DFT results

With DFT (PBE), we obtain for LiTaO3 (R-3c) a harmonic average of the effective mass of holes over crystal directions of 1.795 m_0.
Calculations on orthorhombic NiSi (Pmmn) (uniaxial strain ε = -2.25% along [100]) with PET-OMat-S (machine-learned potential) (remark: without LO-TO splitting) yield a top zone-centre optical mode of 405 cm⁻¹. When NiSi (Pnma) is measured, the highest zone-centre phonon is 398 cm⁻¹ (film, Raman scattering at room temperature).
Calculations on orthorhombic BaCl2 (Pnma) with r²SCAN+rVV10 yield a theoretical minimum direct band gap of 5.489 eV.
With Tersoff (force field), we obtain for hexagonal SiGe (P-6m2) a lowest zone-centre optic mode frequency (negative when imaginary) of 125.5 cm⁻¹.
Calculations on tetragonal Zn5S2Se2Te (I-4m2) (+3% [001] uniaxial strain, lateral dimensions fixed) with SCAN yield a theoretical minimum direct band gap of 1.421 eV.
With DFT (PBE), we obtain for tetragonal CoAgAl2 (P4/mmm) (remark: not the ground state) a density of states within about 0.2 eV of the Fermi energy of 0.490 states/eV per atom, a mean Fermi velocity ⟨vF⟩ of 5.023 10⁵ m/s, a spin polarisation near the Fermi level of -30.75 % and a largest on-site spin moment of 0.649 μB.
Calculations on orthorhombic MoO3 (Pna2_1) with HSE06@PBE yield a theoretical minimum direct band gap of 3.235 eV. Measurements on MoO3 (orthorhombic alpha-MoO3, Pnma) find a smallest direct gap of 3.2 eV (nanostructure, diffuse reflectance spectroscopy).
With DFT (LDA), we obtain for Hf3CN2 (C2/m) a density of states within about 0.4 eV of the Fermi energy of 0.250 states/eV per atom.
Calculations on hexagonal WBiI (P-6m2) with DFT (LDA) (remark: doubtful: it includes the strain energy of another functional's geometry) yield a formation energy of 0.51 eV atom⁻¹.
With DFT (PBEsol), we obtain for Ni2AuCuSn4 (P2/m) a density of states within about 0.2 eV of the Fermi energy of 0.439 states/eV per atom.
Calculations on tetragonal Ga2PAs (P-4m2) (+1% biaxial strain parallel to (100)) with MACE-MPA-0 (machine-learned potential) yield an atomic volume of 22.5 Å³ per atom.
Calculations on monoclinic ZrTiO4 (P2/c) (+1% biaxial strain parallel to (010)) with DFT (PBE) yield a CBM effective mass of 0.75 m_0.